Lattice constant c, by material and method

### BaZrN2 (P4/nmm)
| source | value | notes |
|---|---|---|
| HSE06 hybrid DFT | 8.405 Å | calculated |
| r2SCAN meta-GGA | 8.402 Å | calculated |
| expt. | 8.392 Å | powder, diffraction |

### ilmenite MnNiO3
| source | value | notes |
|---|---|---|
| PBE+U | 13.77 Å | calculated |
| expt. | 13.601 Å | ilmenite, 298 K |
| expt. | 13.59 Å | ilmenite, 298 K |
| expt. | 13.582 Å | ilmenite |

### K4CdAs2 (R-3m)
| source | value | notes |
|---|---|---|
| DFT (PBEsol) | 27.64 Å | calculated |
| HSE06 hybrid DFT | 27.95 Å | calculated |
| r2SCAN meta-GGA | 27.85 Å | calculated |
| expt. | 27.724 Å | diffraction |

### Ca2NCl (R-3m)
| source | value | notes |
|---|---|---|
| r2SCAN meta-GGA | 19.72 Å | calculated |
| DFT (PBEsol) | 19.58 Å | calculated |
| expt. | 19.711 Å | - |